Simulation summary

* SiGe2N4 [P2_1/m]: PBEsol volume 11.7 Å³/atom
* Mn [Fm-3m], at 6 GPa: PBE (remark: doubtful) volume 10.6 Å³/atom; vs expt.: Mn (I-43m) at ambient pressure: volume = 12.21 Å³/atom (298 K, diffraction)
* Sc3In2AlN6 [C2/m]: PBEsol volume 11.2 Å³/atom
* Li6CSe [P-6m2]: PBEsol (remark: doubtful) volume 13.3 Å³/atom
* TiSn3S8 [R-3m], uniaxially strained by +2% along [1-100]: PBEsol volume 22.5 Å³/atom
* Pb3Zr2TiO9 [Amm2], at 2 GPa: PET-MAD-S 1.6 (machine-learned potential) volume 13.7 Å³/atom
* rock-salt ZrN [Fm-3m], +4.5% biaxial strain in the (110) plane: SevenNet-l3i5 (machine-learned potential) volume 13.0 Å³/atom; vs expt.: unstrained ZrN (Fm-3m): volume = 11.99 Å³/atom (diffraction)
* Ge2Sb2Se2Te3 [Cm], (100)-plane biaxial strain: -0.75%: PBEsol volume 27.6 Å³/atom
* LaPd2Si2 [I4/mmm], (001)-plane biaxial strain: +1.5%: CHGNet 0.3.0 (machine-learned potential) volume 18.7 Å³/atom
* SrCdHf2O6 [Fm-3m]: SevenNet-l3i5 (machine-learned potential) volume 14.0 Å³/atom
* antifluorite Mg2Ge [Fm-3m]: r2SCAN volume 21.4 Å³/atom
* HfGe [Fm-3m]: PBEsol volume 19.3 Å³/atom